At the MACE-MPA-0 (machine-learned potential) level, rhombohedral Fe$_{2}$NF in #166 shows a V/N of 13.2 Å^3/atom.
According to CHGNet 0.3.0 (machine-learned potential), tetragonal neodymium copper oxide (Nd$_{2}$CuO$_{4}$) in #139 has a V/N of 13.1 Å^3/atom. When it is measured, the volume is 13.45 Å³/atom (20 K, diffraction).
At the PBE+U level, monoclinic Li$_{3}$CoAs$_{2}$O$_{8}$ in #14 shows a net magnetization of 0.14 μ_B/atom.
According to DFT (PBE), monoclinic Ga$_{3}$PAsSb in #8 (lattice parameters set to In$_{3}$PAsSb values) has a mean distance to the closest neighbouring atom of 2.626 angstrom and an average of the 4 shortest interatomic distances from the Ga site of 2.714 angstrom.
According to DFT (PBE), monoclinic CsLiH$_{2}$O$_{2}$ in #6 has an electron band mass of 0.51 m₀.
According to PET-OMAD-S (machine-learned potential), MgCdZn2O4 in P3m1 (+2% uniaxial strain along [11-20]) has a strain energy per atom of 1.412 meV atom⁻¹ and a uniaxial stress σ (positive in tension) of 1.772 GPa.
According to DFT (PBEsol), hexagonal HfMnGe in #189 (under uniaxial strain of +0.75% in the [0001] direction) has a V/N of 15.5 Å^3/atom.
According to r2SCAN meta-GGA, tetragonal Ba$_{3}$ZrHf$_{2}$O$_{9}$ in #123 (lattice parameters set to Ba$_{3}$ZrTi$_{2}$O$_{9}$ values) has a calculated E$_{gap}$ of 4.08 eV.
According to PET-MAD-S 1.6 (machine-learned potential), L11 PtCu in R-3m (+2% biaxial strain in the (0001) plane, other dimensions held) has a strain energy per atom of 15.33 meV atom⁻¹ and an average in-plane stress (tensile positive) of 8.531 GPa.
At the GFN1-xTB (tight binding) level, Ge3Si5C4 in Pm (at 15 GPa) (remark: doubtful: it relaxed to a cell whose proportions differ from the given one's by over 8%) shows a V/N of 12.6 Å^3/atom.
According to DFT (PBE), an isolated sheet of V$_{2}$MoO$_{8}$ (remark: doubtful) has a conduction band minimum below the vacuum level of 7.15 eV.
According to r²SCAN+D3(BJ), CuAu-ordered Ga2AsP in P-4m2 (-3% biaxial strain in the (001) plane) has an electron band mass of 0.33 m₀.